Calculated properties

According to SevenNet-0 (machine-learned potential), Ruddlesden–Popper Ru2Sr3O7 in I4/mmm, no. 139 (uniaxial [110] strain of -3%) has a volume per atom of 13.4 Å³ per atom. Experiment gives unstrained Ru2Sr3O7 (I4/mmm) a volume of 12.96 Å³/atom (diffraction).
At the PBEsol level, AlGa2InP4 in Amm2, no. 38 (-1% (100) biaxial strain) shows a volume per atom of 21.2 Å³ per atom.
At the PET-OMat-S (machine-learned potential) level, AlCuAgPt in Pmmm, no. 47 (uniaxial [001] strain of +3.6%) shows a volume per atom of 14.9 Å³ per atom.
According to LDA, BiInNi6 in Pmm2, no. 25 has a volume per atom of 12.5 Å³ per atom.